Simulation summary

## GeSi2O6 (C2, #5)
PBE+D3 results
calculated maximum gap around the Fermi energy: 4.557 eV
calculated energy gap between occupied and unoccupied states: 4.557 eV

## AuInSn2 (P-6m2, #187)
LDA results
remark: doubtful: it includes the strain energy of another functional's geometry
ΔH_f: -0.07 eV atom⁻¹

## As2Se3 (arsenic selenide) (P2_1/c, #14)
PBE+D3(BJ) results
mean interlayer spacing ⟨d⟩: 4.838 Å

## MnFeCo (100) (Fmm2, #42), 4.1 Å film
GGA-PBE results
remark: doubtful
surface formation energy: 2.55 J m-2

## scheelite-type zirconium germanate, point defect v_O^0, 24-atom cell, from the pure elements
LDA results
remark: doubtful: it includes the strain energy of another functional's geometry
formation energy: 4.35 eV

## SnGe2Te3 (Cm, #8), point defect v_Ge^0 (site 2 of 2), 24-atom cell, from the pure elements
GGA-PBE results
formation energy: 0.49 eV

## Al4GeO8 (001) (C2/m, #12), 7.6 Å film
AM05 results
electron affinity (EA): 5.09 eV

## ordered Sn0.75Ge0.25O (I4mm, #107)
HSEsol results
calculated band gap: 1.14 eV

## InSe (indium monoselenide) (R3m, #160)
HSE06+D3(BJ) results
calculated band gap: 1.05 eV
experiment: band gap = 1.35 eV (layered bulk crystal, polytype not specified, optical transmission)

## ordered Mg0.75Zn0.25O (R-3m, #166)
GGA-PBE results
V/N: 9.8 Å^3/atom

## VCoSi (F-43m, #216)
GGA-PBE results
c44: 112.5 GPa

## ZnTe (zinc telluride) (P6_422, #181), (10-10) surface, 9.9 Å film
GGA-PBE results
electron affinity (EA): 3.79 eV
experiment: ZnTe (zincblende, F-43m): electron affinity = 3.53 eV

## K3Cl2Br (001) (Immm, #71), 13.8 Å film
GGA-PBE results
mean distance to the closest neighbouring atom: 3.157 Å
distance between the top and bottom atomic planes of the slab: 11.35 Å
separation of the closest pair of atoms: 3.130 Å

## alpha-Si3N4 (P31c), neutral Si interstitial, 28-atom cell, N-rich
PET-OMat-S (machine-learned potential) results
formation energy: 8.47 eV

## Si5C (P-6m2, #187), point defect v_C^0, 36-atom cell, Si-rich
r²SCAN results
formation energy: 1.51 eV

## L11 PtCu (R-3m), (10-10) surface, 4.7 Å film
BLYP results
near-Fermi-level density of states (DOS, window half-width ≈ 0.2 eV): 0.821 states/eV per atom